Simulation summary

According to r2SCAN meta-GGA, Cd2HgS2Se [P3m1] has a V/N of 26.8 Å³/atom.

At the MACE-MPA-0 (machine-learned potential) level, Co3Pt3Fe2 [R3m] shows a V/N of 13.4 Å³/atom.

At the MACE-MPA-0 (machine-learned potential) level, LuPO4 [P21/c] shows a V/N of 11.1 Å³/atom. In the lab, LuPO4 (I41/amd) shows a volume of 11.40 Å³/atom (diffraction).

According to revTPSS, WMo [Cmmm] (-3% (001) biaxial strain) has a V/N of 15.1 Å³/atom.